Computed values

crystal; symmetry; system; theory; remark; result; experiment
Y₂LiSi₂; P4/mbm, #127; -; r²SCAN; -; near-Fermi-level density of states (DOS, window half-width ≈ 0.2 eV) 0.540 states/eV per atom; -
Ba₂AuO₂Cl; R3̄m, #166; +2% biaxial strain in the (11-20) plane, other dimensions held; MACE-MPA-0 (machine-learned potential); -; "E_strain 5.535 meV/atom; direction-averaged in-plane stress σip (positive for tension) 1.555 GPa"; -
Mg2ZnO3; Cc; +2.4% biaxial strain in the (001) plane; r²SCAN; -; static dielectric constant ε0 6.8; -
MgIn2GeN4; I-42m; -; GLLB-SC; -; computed band-gap energy 1.99 eV; -
Ta₂V₃; Fmmm, #69; -; GGA-PBEsol; -; bulk modulus K 197 GPa; -
zinc blende GaAs; F4̄3m, #216; +3.6% uniaxial strain along [111], other dimensions held; GFN1-xTB (tight binding); without LO-TO splitting; ω_max(Γ) 204 1/cm; unstrained GaAs (F-43m): highest zone-centre phonon = 269.1 cm⁻¹ (polycrystal, 295 K, micro-Raman)
Zr₃CdC; Pm3̄m, #221; -; HSE03; -; computed band-gap energy 0.00 eV; -
RbIBr; C2/m, #12; -; r2SCAN+D3(BJ); -; effective mass of electrons 0.83 m_0; -